Simulation summary

K2CaH3F (space group Immm, orthorhombic), biaxially strained by +0.5% in the (001) plane / PBEsol+D4 / volume per atom 19 Å3/atom
ordered Cd0.5Hg0.5Te (space group R3m, rhombohedral) / Stillinger-Weber (force field) / volume per atom 34 Å3/atom
Pb3ZnSe2Te2 (space group R-3m, rhombohedral) / r²SCAN / volume per atom 29 Å3/atom
Mg2Sc6O (space group Fm-3m, cubic) / HSE / volume per atom 21 Å3/atom
YPt3P (space group P4mm, tetragonal), biaxially strained by -2% in the (001) plane / r²SCAN / volume per atom 17 Å3/atom
ordered Y2Hf0.5Zr0.5N3 (space group C2/m, monoclinic), biaxially strained by -2.4% in the (001) plane / PET-MAD-S 1.6 (machine-learned potential) / volume per atom 13 Å3/atom
Cs3RbTe2 (space group P-4m2), at 0.5 GPa / mBEEF / volume per atom 57 Å3/atom
trigonal BaSi2 (space group P-3m1) / r²SCAN / volume per atom 26 Å3/atom [observed: volume = 25.20 Å³/atom (diffraction)]